Calculated properties

formula & space group & case & theory & result & experimental value \\
\hline
monoclinic SrBiFeTiO$_{6}$ & P2$_{1}$ & - & r2SCAN+U & max. atomic moment 3.97 μB; spontaneous magnetization 0.00 T; energetic preference for ferromagnetism over the lowest-lying alternative ordering -15 meV per magnetic atom & - \\
monoclinic Fe$_{3}$CoGa & Cm & - & r²SCAN & net spin moment 1.91 Bohr magnetons per atom & - \\
Ruddlesden–Popper Sr3Ti2O7 & I4/mmm & (001) surface & r2SCAN+rVV10 & ionisation energy I at the semilocal level 4.04 eV; depth of the conduction band minimum below the vacuum level in semilocal DFT 1.68 eV & - \\
orthorhombic Ca$_{3}$MgTe$_{4}$ & Cmmm & - & r2SCAN+rVV10 & net spin moment 0.00 Bohr magnetons per atom & - \\
orthorhombic Cu$_{9}$Al$_{27}$As$_{17}$PSe$_{18}$ & Pmm2 & - & r2SCANh & net spin moment 0.00 Bohr magnetons per atom & - \\
orthorhombic Cu$_{2}$SnSeS$_{2}$ & Cmc2$_{1}$ & - & HSE06 & calculated VBM–CBM gap 0.60 eV & - \\
cubic Ba$_{16}$Zn$_{8}$OsW$_{7}$O$_{48}$ & Fm-3m & - & r²SCAN & volume per atom 13.4 A^3/atom & - \\
tetragonal MgRuGe & P4/nmm & - & r²SCAN & net spin moment 0.00 Bohr magnetons per atom & - \\
tetragonal Ba$_{2}$IrO$_{4}$ & I4/mmm & - & r²SCAN & density 8.19 g/cc; decomposition energy ΔE$_{d}$ (compound minus competing phases) 14 meV/atom; crystal binding energy relative to isolated atoms 5.35 eV per atom; N(E$_{F}$) 0.38 per eV per atom & - \\
triclinic AgCu$_{8}$Mg$_{16}$In$_{7}$Se$_{32}$ & P1 & - & r2SCAN+rVV10 & calculated VBM–CBM gap 0.00 eV & - \\
monoclinic YBi$_{7}$Si$_{8}$O$_{28}$ & C2 & - & r2SCANh & formation energy from the elements -2.40 eV per atom & - \\
cubic EuPd$_{3}$B & Pm-3m & (221)-oriented surface & r2SCAN+rVV10 & surface energy per unit area 1.36 J m⁻² & - \\
TaW3 & Fm-3m & (331) surface & r2SCAN+rVV10 & surface energy per unit area 4.03 J m⁻² & - \\
triclinic Rh$_{7}$Te$_{10}$ & P-1 & - & r2SCAN+rVV10 & volume per atom 22.3 A^3/atom & - \\
orthorhombic lithium tetrathiophosphate & Pmn2$_{1}$ & - & HSE06 & calculated smallest direct band-gap energy E$_{g}$,dir 3.93 eV & - \\
orthorhombic CaPdIn$_{2}$ & Cmcm & (130)-oriented surface & r²SCAN & surface energy per unit area 0.82 J m⁻² & - \\
rhombohedral calcium manganese oxide & R-3 & neutral O vacancy, O-rich conditions & r²SCAN & formation enthalpy 3.29 eV & - \\
triclinic Sr$_{5}$Ti$_{2}$N$_{6}$ & P-1 & neutral N vacancy & r²SCAN & M$_{tot}$(with vacancy) − M$_{tot}$(pristine) 1 μB & - \\
α-Sr3(PO4)2 & R-3m & - & r2SCAN+rVV10 & volume per atom 12.6 A^3/atom & volume = 12.69 Å³/atom (diffraction) \\
2H-indium monoarsenide & - & - & r2SCAN+rVV10 & compression modulus 60 GPa & InAs (F-43m): bulk modulus = 58.4 GPa \\
Na2BaSi4 & Ima2 & - & HSE06 & calculated VBM–CBM gap 1.52 eV & - \\
rhombohedral CdSnBiSb & R3m & (11-26)-oriented surface & RPBE & surface energy per unit area 0.16 J m⁻² & - \\
hexagonal Ho$_{3}$Er$_{3}$MnBi$_{2}$ & P-62m & - & r²SCAN & density 9.69 g/cc; N(E$_{F}$) 0.37 per eV per atom & - \\
orthorhombic Hf$_{3}$Pd$_{4}$Ge$_{2}$As$_{2}$ & Immm & - & r²SCAN & net spin moment 0.00 Bohr magnetons per atom & - \\